According to HSE06@PBE, a neutral S vacancy (site 4 of 5) in Zn6S5Se (space group P3m1) (36-atom cell) has a calculated largest Eg near the Fermi energy of 2.416 eV and a calculated energy gap between occupied and unoccupied states of 2.416 eV.
According to PBE0@PBE, a neutral S-on-Se antisite (site 3 of 3) in Hf2SSe3 (space group P3m1) (24-atom cell) has a calculated largest Eg near the Fermi energy of 1.856 eV and a calculated energy gap between occupied and unoccupied states of 1.856 eV. As measured, undoped Hf2SSe3 (alloy, P-3m1) has a band gap of 1.35 eV (300 K, optical absorption edge).
At the HSE06@PBE level, a substitutional nitrogen impurity at the oxygen site (site 1 of 5) in monoclinic In2GeSiO7 (space group Cm) (1/21 substitution) shows a calculated largest Eg near the Fermi energy of 2.926 eV, a calculated energy gap between occupied and unoccupied states of 2.926 eV and a total magnetic moment per cell of 1 μB.
At the DFT-HSE06 level, a neutral oxygen monovacancy (site 1 of 6) in orthorhombic Hf3ZrO8 (space group Amm2) (24-atom host supercell) shows a calculated largest Eg near the Fermi energy of 3.313 eV and a calculated energy gap between occupied and unoccupied states of 2.106 eV.